Computed values

tetragonal trilead tetraoxide [P4<sub>2</sub>/mbc], -2.4% strain applied along the [110] axis; GW (G0W0@r2SCAN); calculated E<sub>g</sub> 2.18 eV; vs experimental value: unstrained Pb3O4 (red lead, P42/mbc): band gap = 2.14 eV
tetragonal dimanganese boride [I4/mcm], +1.5% strain applied along the [100] axis; r2SCAN meta-GGA; length of lattice vector c 4.053 Å; volumetric mass density 7.761 g/cm³; mean nearest-neighbour distance 2.108 Å; minimum distance from B to its nearest neighbors 2.027 Å; d<sub>max</sub> from B to its first coordination shell 2.162 Å; mean lateral strain ε<sub>lat</sub> -0.443 %; vs experimental value: unstrained Mn2B (CuAl2 type, I4/mcm): a = 5.148, c = 4.208 Å (X-ray diffraction), density = 7.19 g/cm³ (X-ray density, X-ray diffraction)
triclinic C<sub>6</sub>H<sub>2</sub>B<sub>2</sub>Cl<sub>2</sub>O<sub>4</sub> [P-1], external pressure of 2 GPa; PBEsol+D3(BJ) (remark: doubtful); harmonic average of the effective mass of holes over crystal directions 1.455 m0
dhcp aluminium, +2.25% (0001) biaxial strain; MS2; cell volume per atom 16.8 Å3/atom; vs experimental value: unstrained Al (Fm-3m): volume = 16.41 Å³/atom (diffraction)
Zr4Pd4In2BiSb [I-4], +0.5% biaxial strain in the (001) plane; HSE06 hybrid DFT; unit-cell edge length a 6.391 Å; length of lattice vector c 12.72 Å; volumetric mass density 8.636 g/cm³; mean nearest-neighbour distance 2.737 Å; minimum distance from Bi to its nearest neighbors 2.783 Å; d<sub>max</sub> from Bi to its first coordination shell 2.783 Å
tetragonal In1 S1 Te2 Y4 [I4/mmm]; HSE06 hybrid DFT; DOS within ~0.2 eV of E<sub>F</sub> 0.196 states/eV per atom
orthorhombic Al2 Co1 Nb1 W2 [Pmma]; r2SCAN meta-GGA; cell volume per atom 14.7 Å3/atom
Pb4S3Se [Pmm2]; DSH; calculated E<sub>g</sub> 1.40 eV